Hf2PdAu3 (P4mm) was studied in DFT-r2SCAN, where its mean atomic volume equals 17.9 Å^3/atom.
Ni3Ge2 (Pmma) was studied in DFT-PBEsol, where its mean atomic volume equals 12.4 Å^3/atom.
Mo2P3 (C2/m) was studied in HISS, where its mean atomic volume equals 15.1 Å^3/atom.
SnV2S6 (C2/m) was studied in r2SCAN+D3(BJ), where its mean atomic volume equals 19.7 Å^3/atom.
Within DFT-PBEsol, chalcopyrite ZnSiAs2 is found to have a mean atomic volume of 21.4 Å^3/atom.
ordered MoS1.5Te0.5 (Cm) was studied in r2SCAN+D3(BJ), where its mean atomic volume equals 19.7 Å^3/atom.
Within DFT-PBEsol, Co4Ru2NiPdCu6 (Amm2) is found to have a mean atomic volume of 11.6 Å^3/atom.
Within DFT-r2SCAN, Li14Mn2O9 (P-3) is found to have a mean atomic volume of 9.3 Å^3/atom.
Cd2Si (Fm-3m) was studied in PET-OMAD-S (machine-learned potential), where its mean atomic volume equals 21.5 Å^3/atom.
In the lab, LaCuS2 (P21/c) shows a volume of 20.86 Å³/atom (diffraction). LaCuS2 (Pnma) was studied in DFT-HSE06, where its mean atomic volume equals 23.6 Å^3/atom.
Within r2SCAN+D3(BJ), TiNbSi (P-62m) is found to have a mean atomic volume of 15.6 Å^3/atom.
Within rigid-ion Morse (force field), SrCa2O3 (P-3m1) is found to have a mean atomic volume of 14.6 Å^3/atom.
Within DFT-PBEsol, PtCu2Al (F-43m) is found to have a mean atomic volume of 13.0 Å^3/atom.
Sn4Ge6SiC (Cm) was studied in PET-MAD-S 1.6 (machine-learned potential), where its mean atomic volume equals 24.0 Å^3/atom.
Within DFT-HSE06, TlInAs2P4Se12 (P1) is found to have a mean atomic volume of 29.0 Å^3/atom.
Within DFT (LDA), Zr2PS2 (R-3m) is found to have a mean atomic volume of 19.7 Å^3/atom.
BaCa2Zn11 (Immm) was studied in SG4, where its mean atomic volume equals 18.5 Å^3/atom.
Within vdW-DF3-opt1, ordered PbSnS0.5Te0.25Se1.25 (Pm) is found to have a mean atomic volume of 27.7 Å^3/atom.
AgCdHgAlTe4 (I-4) was studied in DFT (LDA), where its mean atomic volume equals 30.8 Å^3/atom.
Within DFT-HSE06, ordered Cd0.25Hg0.25Zn0.5S0.75Se0.25 (Cm) is found to have a mean atomic volume of 23.5 Å^3/atom.
Within DFT-PBEsol, ordered TaMo0.5W0.5Ir3Co3 (Imm2) is found to have a mean atomic volume of 13.1 Å^3/atom.
Within DFT-PBEsol, WCo8 (I4/mmm) is found to have a mean atomic volume of 10.8 Å^3/atom.
In the lab, BaZnOS (Cmcm) shows a volume of 19.47 Å³/atom (240 K, diffraction). BaZnOS (Pca21) was studied in r2SCAN+D4, where its mean atomic volume equals 20.8 Å^3/atom.
Ti3Nb3GeSi2 (P-62m) was studied in DFT-r2SCAN, where its mean atomic volume equals 16.1 Å^3/atom.
Y3AlN (Pm-3m) was studied in DFT (LDA), where its mean atomic volume equals 20.6 Å^3/atom.
NbMoHfTiO8 (P2) was studied in PET-OMat-S (machine-learned potential), where its mean atomic volume equals 13.5 Å^3/atom.
Ta2CrFe3 (R-3m) was studied in SevenNet-l3i5 (machine-learned potential), where its mean atomic volume equals 13.1 Å^3/atom.
Ru4Ni3PtAl8 (I4/mmm) was studied in SevenNet-l3i5 (machine-learned potential), where its mean atomic volume equals 13.2 Å^3/atom.
Within PET-OMAD-S (machine-learned potential), LaRuSn (C2/m) is found to have a mean atomic volume of 23.3 Å^3/atom.
ordered In0.7Ga0.1Al0.2P0.6As0.4 (C2) was studied in DFT-HSE06, where its mean atomic volume equals 25.0 Å^3/atom.
Experiment gives U2TlSe6 (Immm) a volume of 26.97 Å³/atom (100 K, diffraction). U2TlSe6 (Immm) was studied in DFT-PBEsol, where its mean atomic volume equals 25.5 Å^3/atom.
Co3NiCu10 (C2) was studied in MACE-MPA-0 (machine-learned potential), where its mean atomic volume equals 11.7 Å^3/atom.